Simulation summary

## TiCo in Pnma
r²SCAN results
unit-cell edge length a: 5.222 angstrom
b-axis lattice constant: 4.092 angstrom
unit-cell edge length c: 4.860 angstrom
crystal density: 6.830 g/cc
average nearest-neighbor distance ⟨d_NN⟩: 2.370 angstrom
smallest interatomic separation: 2.370 angstrom

## columbite TiO2, Co replacing Ti (Co_Ti), 12.5% Co
r²SCAN results
remark: doubtful: the run may have ended in a false, metastable or unconverged electronic or spin state
unit-cell edge length a: 4.533 angstrom
b-axis lattice constant: 5.519 angstrom
unit-cell edge length c: 4.886 angstrom
avg. dopant–NN distance (6 neighbors): 1.965 angstrom
relative change in mean atomic volume: -0.335 %

## Al1 Au1 Ti1 in #216, Ta replacing Ti (Ta_Ti), 1 in 8
r²SCAN results
unit-cell edge length a: 6.078 angstrom
avg. dopant–NN distance (4 neighbors): 2.636 angstrom
relative change in mean atomic volume: 0.477 %

## Sc3Te4 in Pbam, S substituting for Te (4-fold site), 1 in 16
r²SCAN results
unit-cell edge length a: 6.802 angstrom
b-axis lattice constant: 14.23 angstrom
unit-cell edge length c: 4.136 angstrom
avg. dopant–NN distance (4 neighbors): 2.624 angstrom
relative change in mean atomic volume: -1.532 %

## Hf4S3Se3Te2 in Cm
r2SCAN+D3(BJ) results
unit-cell edge length a: 26.08 angstrom
b-axis lattice constant: 3.752 angstrom
unit-cell edge length c: 6.501 angstrom

## Ca1 In2 Te4 in #97
HSE06 results
unit-cell edge length a: 8.233 angstrom
unit-cell edge length c: 7.076 angstrom
crystal density: 5.401 g/cc
average nearest-neighbor distance ⟨d_NN⟩: 2.904 angstrom
mean interatomic distance between tellurium and its 2 nearest neighbouring atoms: 2.808 angstrom

## Cu2 La1 Ni1 in #194
r²SCAN results
unit-cell edge length a: 4.151 angstrom
unit-cell edge length c: 9.654 angstrom

## YTi2Co2 in I4/mmm
r²SCAN results
unit-cell edge length a: 4.136 angstrom
unit-cell edge length c: 9.781 angstrom

## VSn3S4Te4 in P3m1
rVV10 results
unit-cell edge length a: 3.816 angstrom
unit-cell edge length c: 25.71 angstrom

## YSc2In3N6 in P4/mmm
r²SCAN results
unit-cell edge length a: 3.303 angstrom
unit-cell edge length c: 13.87 angstrom

## UCoGe in Pnma
GGA-PBEsol results
unit-cell edge length a: 6.708 angstrom
b-axis lattice constant: 4.352 angstrom
unit-cell edge length c: 6.676 angstrom
crystal density: 12.60 g/cc
average nearest-neighbor distance ⟨d_NN⟩: 2.410 angstrom
smallest interatomic separation: 2.407 angstrom
expt.: a = 6.848, b = 4.207, c = 7.23 Å (polycrystal, X-ray diffraction, on the paper's own axes)

## chalcopyrite CdSiAs2 in I-42d, Au substituting for Cd, 1 in 10
r²SCAN results
unit-cell edge length a: 5.919 angstrom
unit-cell edge length c: 10.87 angstrom
avg. dopant–NN distance (4 neighbors): 2.554 angstrom
relative change in mean atomic volume: -0.620 %

## Ag2 Al1 Pd3 in #12
r²SCAN results
unit-cell edge length a: 4.181 angstrom
b-axis lattice constant: 12.52 angstrom
unit-cell edge length c: 7.066 angstrom

## Ag2 Ge1 S3 in #36
r²SCAN results
unit-cell edge length a: 11.82 angstrom
b-axis lattice constant: 7.041 angstrom
unit-cell edge length c: 6.449 angstrom
expt.: a = 11.79, b = 7.075, c = 6.342 Å (powder XRD refinement, on the paper's own axes)

## Cl6 Li1 Na2 Sc1 in #146
r²SCAN results
unit-cell edge length a: 6.719 angstrom
unit-cell edge length c: 17.67 angstrom

## O4 Sb1 Sc1 in #15, Se replacing O (Se_O) (next to 2 Sb and 1 Sc), 1 in 16
HSE06 results
unit-cell edge length a: 6.825 angstrom
b-axis lattice constant: 11.06 angstrom
unit-cell edge length c: 4.991 angstrom
avg. dopant–NN distance (3 neighbors): 2.538 angstrom
relative change in mean atomic volume: 8.222 %

## Ba1 O3 Rh1 Sr1 in #12, S replacing O (S_O) (site 2 of 3), 1 in 18
r²SCAN results
unit-cell edge length a: 13.91 angstrom
b-axis lattice constant: 3.880 angstrom
unit-cell edge length c: 7.676 angstrom
average distance from the dopant atom to the nearest neighboring atom: 2.314 angstrom
relative change in mean atomic volume: 3.144 %

## A15 Mo3Ge in #223, Sb replacing Ge (Sb_Ge), 1 in 8
r²SCAN results
unit-cell edge length a: 4.955 angstrom
avg. dopant–NN distance (12 neighbors): 2.821 angstrom
relative change in mean atomic volume: 1.269 %

## MoO3-II, Ge replacing Mo (Ge_Mo), 1 in 8
r2SCAN+rVV10 results
unit-cell edge length a: 3.858 angstrom
b-axis lattice constant: 3.683 angstrom
unit-cell edge length c: 7.073 angstrom
avg. dopant–NN distance (4 neighbors): 1.866 angstrom
relative change in mean atomic volume: -0.893 %

## KIn2ClBr2 in No. 139, rubidium dopant on a potassium site, site fraction 1/5
r²SCAN results
unit-cell edge length a: 4.628 angstrom
unit-cell edge length c: 19.73 angstrom
avg. dopant–NN distance (6 neighbors): 3.356 angstrom
relative change in mean atomic volume: 0.725 %

## As4 Ba2 In2 Sr1 in #2
r²SCAN results
unit-cell edge length a: 4.363 angstrom
b-axis lattice constant: 7.928 angstrom
unit-cell edge length c: 8.654 angstrom

## O6 Sr1 Ta2 in #123
r²SCAN results
unit-cell edge length a: 3.932 angstrom
unit-cell edge length c: 7.968 angstrom

## Ge3 Rh6 Si1 Sr1 in #187
r²SCAN results
unit-cell edge length a: 7.157 angstrom
unit-cell edge length c: 3.827 angstrom

## ScF3 in R-3c
GGA-PBEsol results
unit-cell edge length a: 5.676 angstrom
unit-cell edge length c: 13.92 angstrom